F$_8$NiPb (P$\bar{1}$, #2), no spin; PBE; volume 15 A^3/atom
Cu$_2$GeSe$_3$ (P1, #1); PBEsol; formation energy from the elements -0.2 eV per atom; vs lab value: Cu2GeSe3 (Cc): formation enthalpy = -173.9 kJ/mol (powder, 298 K, EMF with a solid Cu+ electrolyte)
AgNbRb$_2$S$_4$ (Fddd, #70); HSE06; calculated E$_g$^dir 3.16 eV
orthorhombic Br$_3$CsPb (Pnma, #62); r²SCAN+rVV10; relative Pb(s) contribution to the VB-edge states 26 %
CrF$_6$Nb (I4/mmm, #139); r²SCAN+U; maximum magnetic moment on an individual atom 3.11 μB; net magnetization 0.00 T
monoclinic CuF$_2$; HSE06; formation energy from the elements -1.9 eV per atom; vs lab value: formation enthalpy = -128.8 kcal/mol (single crystal, 298.15 K, fluorine combustion calorimetry)
BaO$_6$RaZr$_2$ (P4/mmm, #123); r2SCAN; volumetric mass density 7.06 g/cm³; energy relative to competing phases 0 meV/atom; cohesive energy 6.75 eV per atom
CrCsK$_2$O$_4$ (I$\bar{4}$2m, #121); r²SCAN+U; volume 20 A^3/atom
Rb2PtC2 (P-3m1); r²SCAN+rVV10; magnetization M 0.0 μB/atom
AuI$_2$K$_5$O$_2$ (Pbam, #55); HSE06; calculated E$_g$^dir 3.32 eV
PbHgMoO5 (C2/c); r2SCAN; volume 17 A^3/atom
U2Ge (Pnma); r2SCAN; volumetric mass density 13.74 g/cm³; energy relative to competing phases -45 meV/atom; cohesive energy 5.27 eV per atom; electronic density of states at the Fermi level N(E$_F$) 1.26 per eV per atom
BeK$_2$P$_2$ (Pnma, #62); HSE06; calculated E$_g$^dir 2.05 eV
vacancy-ordered double perovskite Cl$_6$Rb$_2$Ti (Fm$\bar{3}$m, #225); PBE; volume 30 A^3/atom; vs lab value: volume = 27.13 Å³/atom (diffraction)
Li$_2$O$_4$Ru (Pc, #7); r2SCAN; current spin polarization along the optimal direction 0.0 %; largest altermagnetic splitting between spin-up and spin-down bands 0.00 eV; average altermagnetic spin splitting 0.000 eV; energy gain of the most stable altermagnetic configuration over the lowest non-altermagnetic one -3.5 meV per magnetic atom
K2LiLaP2 (P-4m2); r2SCAN; formation energy from the elements -0.9 eV per atom